DFT results

Formula; Symmetry; Functional; Atomic volume [Å^3/atom]; experimental value
ordered Cd₀.₅Zn₀.₅As₂; No. 14; DFT-HSE06; 25.5; -
PbZnO2; Pnnm; DFT-r2SCAN; 18.0; -
PtGeSe; No. 198; DFT-r2SCAN; 18.6; PtGeSe (Pca21): volume = 18.24 Å³/atom (diffraction)
K5Zr8W44Bi8; P4/mmm; r2SCAN+rVV10; 22.9; -
scheelite-type HfSiO4; I41/a; DFT-r2SCAN; 9.7; HfSiO4 (I41/amd): volume = 10.73 Å³/atom (diffraction)
Sc₃SbAs; No. 129; DFT-PBEsol; 21.3; -
Fe3B4; Immm; DFT-r2SCAN; 7.7; -
Ta₄Nb₂Al₇; No. 166; DFT-r2SCAN; 16.2; -